{"compound": "Zn3La2Sr", "space_group": "P4/mmm", "method": "N12", "density of electronic states g(E) within roughly 0.2 eV on either side of the Fermi level [states/eV per atom]": 0.883}
{"compound": "MgCdZn2S4", "space_group": "Cm", "method": "DFT-PBEsol", "v_L (polycrystal) [km s⁻¹]": 5.107, "shear sound speed (polycrystalline) [km s⁻¹]": 2.512, "elastic Debye temperature θ_D [K]": 303.0}
{"compound": "BiGaTe2", "space_group": "R-3m", "method": "DFT-r2SCAN", "photon energy at which the absorption coefficient reaches 10 μm⁻¹ [eV]": 0.718, "reflectance at 589 nm [%]": 66.34, "real refractive index (589 nm)": 3.997, "extinction coefficient at 589 nm": 4.747, "real refractive index (193 nm)": 1.487, "extinction coefficient at 193 nm": 1.279}
{"compound": "vanadium dioxide (VO2)", "space_group": "P6_3mc", "method": "HSE12s", "highest spin magnetic moment among all atomic sites [Bohr magnetons]": 0.893}
{"compound": "Sr2Ir2CdSi", "space_group": "P4mm", "method": "DFT-r2SCAN", "average volume per atom [Å³/atom]": 24.5}
{"compound": "Zn3MgHg2S4Se2", "space_group": "Pm", "method": "mBJ", "electron effective mass [m0]": 0.20}
{"compound": "Sr2IrBiO6", "space_group": "P-1", "system": "on the lattice of Ba2IrBiO6", "method": "DFT (LDA)", "density of electronic states g(E) within roughly 0.2 eV on either side of the Fermi level [states/eV per atom]": 0.621, "spin polarization near the Fermi level [%]": -25.44, "highest spin magnetic moment among all atomic sites [Bohr magnetons]": 0.641}
{"compound": "AlIn3As2Sb2", "space_group": "P3m1", "system": "uniaxial strain ε = +2% along [0001]", "method": "DFT-PBEsol", "remark": "without LO-TO splitting", "top zone-centre optical mode [cm^-1]": 318}
{"compound": "LuLa3S4F4", "space_group": "Imm2", "method": "DFT-r2SCAN", "average bond length from Lu to its 3 closest atoms [Å]": 2.276}
{"compound": "Cd2Zn4S3Te3", "space_group": "P3m1", "method": "PBEsol0", "computed smallest valence-to-conduction band gap at the same k-point [eV]": 1.351}
{"compound": "hexagonal hafnium diboride", "system": "biaxial ε_∥ = +1.5%, (10-10) plane", "method": "DFT-HSE06", "average volume per atom [Å³/atom]": 10.1, "expt.": "unstrained HfB2 (P6/mmm): volume 9.90 Å³/atom (diffraction)"}
{"compound": "Ti2Ru2C3N", "space_group": "Cmmm", "method": "DFT-HSE06", "density of electronic states g(E) within roughly 0.2 eV on either side of the Fermi level [states/eV per atom]": 0.375}
{"compound": "Ag3ScSr2", "space_group": "P4/mmm", "method": "DFT-r2SCAN", "ρ × λ parallel to the c axis [10⁻¹⁶ Ω m²]": 19.48}
{"compound": "manganese diselenide (MnSe2)", "space_group": "P6_3/mmc", "system": "lattice fixed to that of VSe2", "method": "SCAN", "net magnetization [Bohr magnetons per atom]": 1.00, "expt.": "MnSe2 (P-3m1): saturation moment per atom 1.3 μB (monolayer, film, approximate, MBE-grown on GaSe-seeded GaAs)"}
{"compound": "Al2GaScN4", "space_group": "Cmmm", "method": "PET-OMat-S (machine-learned potential)", "bulk modulus K [GPa]": 228}
{"compound": "lithium thioindate (LiInS2)", "space_group": "P-4m2", "method": "DFT-PBEsol", "total (electronic + ionic) dielectric constant": 8.5}